DFT results

trigonal LiAgB2Si2 (P-3m1, trigonal), at a pressure of 3 GPa; WC; volume per atom: 12.8 Å³/atom
monoclinic TiGeO4 (P2_1/c, monoclinic); MACE-MPA-0 (machine-learned potential); volume per atom: 10.2 Å³/atom
SrAu5 (P6/mmm); MACE-MPA-0 (machine-learned potential); volume per atom: 22.1 Å³/atom [observed: volume 21.10 Å³/atom (diffraction)]
monoclinic PtNi3GeSi3 (Pm, monoclinic), -1.2% strain applied along the [010] axis; MACE-MPA-0 (machine-learned potential); volume per atom: 13.3 Å³/atom
orthorhombic W2Ag (Fmmm, orthorhombic); PBE; volume per atom: 16.6 Å³/atom
Ga2AlBAs4 (Pm); PBEsol; volume per atom: 20.3 Å³/atom
trigonal NbMo3C2N2 (P3m1, trigonal), (0001) biaxial strain, ε = +2.4%; r²SCAN; volume per atom: 10.8 Å³/atom
Mg2Pt (P6222), -1% biaxial strain in the (10-10) plane; r²SCAN; volume per atom: 18.4 Å³/atom